First-principles data

mBEEF predicts that KN3 in R-3m has a volume per atom of 20.5 Å3/atom. Measurements on KN3 (I4/mcm) find a volume of 16.62 Å³/atom (diffraction).
DFT (LDA) predicts that Sc$_4$Zr$_2$Bi$_2$ON in I4/mmm, #139 has a N(E) within ~0.2 eV of E$_F$ of 0.848 states/eV per atom.
DFT (LDA) predicts that ReMoSSe$_3$ in P3m1, #156 has a N(E) within ~0.2 eV of E$_F$ of 0.584 states/eV per atom.
PET-OMat-S (machine-learned potential) gives cubic perovskite SrFeO$_3$ in Pm$\bar{3}$m, #221 (remark: without LO-TO splitting) a highest-frequency Γ mode without LO–TO splitting of 522 cm^-1. In experiments on SrFeO3 (Pm-3m), the highest zone-centre phonon is 559 cm⁻¹ (cubic perovskite, 300 K, far-infrared ellipsometry).
DFT (PBEsol) predicts that Mg$_2$LaCdP$_3$ in P6$_3$/mmc, #194 has a volume per atom of 23.4 Å3/atom.
DFT (r2SCAN) gives LiGaSn$_2$O$_6$ in R3, #146 a calculated E$_g$^dir of 2.994 eV.
hybrid DFT (HSE06) gives Cs2SrMnI6 in Fm-3m a mass density of 4.202 g cm⁻³, an avg. NN distance r$_{NN}$ of 3.229 Å, a lattice parameter a of 12.27 Å and a mean I–neighbor distance (2 nearest neighbors) of 3.068 Å.
hybrid DFT (HSE06) gives In3GaSb4 in Pmm2 a calculated E$_g$^dir of 0.286 eV.